First-principles data

formula, space group, system, method, result, experiment
RbLiO, Pnma, -, DFT (r2SCAN), net spin moment 0.00 μB per atom, -
Si₇P₆S₂, P2/m, -, DFT (r2SCAN), D_calc 1.96 g/cc; energy relative to competing phases 43 meV atom⁻¹; E_coh 4.18 eV atom⁻¹, -
1% tensile-strained Br/Si₃/methyl film with a sheet electron concentration of 19×10¹² cm⁻², -, -, "Quantum ESPRESSO (PBE, charged gate)", ΔEg (Stark) 26 meV; gate-stack CET 1.42 nm, -
ScPS₄, P1̄, -, hybrid DFT (HSE06), calculated band gap 2.73 eV, -
LaPdGe (lanthanum palladium germanide), P6₃/mmc, (0001) slab, DFT (r2SCAN), E_vac − EF 1.82 eV, -
LiSbTeO₆, P312, -, optB86b-vdW, heat of formation -1.34 eV atom⁻¹, -
LaMgSnF (lanthanum magnesium tin fluoride), P4/nmm, -, DFT (r2SCAN), net spin moment 0.00 μB per atom, -
scheelite-type DyNbO₄, -, -, DFT (r2SCAN), equilibrium crystal shape (ECS) elongation 1; flatness of the crystal's equilibrium form 1.23; fraction of the Wulff shape covered by the predominant {hkl} family 32 %; area-weighted mean surface energy from the Wulff construction 1.21 J/m²; E_f of a 5 nm nanoparticle -3.366 eV atom⁻¹; Wulff shape sphericity Ψ 0.95, -
LiSb2Te4, R3m, -, DFT (r2SCAN), volume 29.8 A^3/atom, -
ThCr2Si2-type TlCo₂S₂, -, -, DFT (r2SCAN), max. atomic moment 2.17 μB; saturation magnetisation μ_0M_s 0.00 T; modulus of the electron spin polarization P(EF) 0.0 %; energy of the lowest non-ferromagnetic order relative to the ferromagnetic state -8 meV per magnetic atom, "ordered moment 0.82 μB (for Co, saturated moment per Co), net moment 0.328 μB/atom (from the saturation magnetisation)"
Rb₂BaH₄ (rubidium barium hydride), I4̄2d, "ion: H, by: vacancy, directions: 3", "r2SCAN+rVV10 (on a learned potential's structures, which DFT didn't relax again where its forces were small, with any size correction from that potential's own relaxations)", "Em (H vacancy, 3D) 0.21 eV", -
NpWO₆ (neptunium tungsten oxide), P1̄, -, DFT (r2SCAN), volume 15.2 A^3/atom, -